DFT results

PBE predicts that Mg₄PbSiO₈ in F-43m ((111)-plane biaxial strain: +1%) (remark: doubtful) has a harmonic mean of the directional hole effective masses of 3.126 m_e.

r2SCAN+D3(BJ)-ATM gives Cs4BiTaCl12 in R-3m (+1% biaxial strain in the (0001) plane) a calculated Eg (direct) of 1.124 eV.

LDA gives β-gallia in C2/m (remark: doubtful: it includes the strain energy of another functional's geometry) a ΔHf of -2.20 eV atom⁻¹. Experimentally, it has a formation enthalpy of -1080 kJ/mol (298 K).

PBE+U gives Rb₂Cr₄O₉ in P4₂/m a net magnetization of 0.53 Bohr magnetons per atom.

PBEsol gives In₂PCl in P-6m2 a calculated band-gap energy of 0.54 eV.

GFN1-xTB (tight binding) gives InGa₂As₃ in I-4m2 ((001)-plane biaxial strain: +2.4%) a total energy per atom referenced to zero strain of 6.039 meV atom⁻¹ and a ⟨σ∥⟩ (tension positive) of 1.585 GPa.

LDA predicts that ZrO2 in P42/nmc has an incompressibility of 207 GPa. As measured, ZrO2 (P21/c) has a bulk modulus of 187 GPa (single crystal, average of single-crystal elastic constants from Brillouin scattering).

HSE06@PBE predicts that MgZn3O4 in P3m1 (+0.8% biaxial strain in the (0001) plane) has a calculated band-gap energy of 2.99 eV. When Mg0.25Zn0.75O (alloy, wurtzite, P63mc) is measured, the band gap is 3.8 eV (film, 300 K, optical absorption).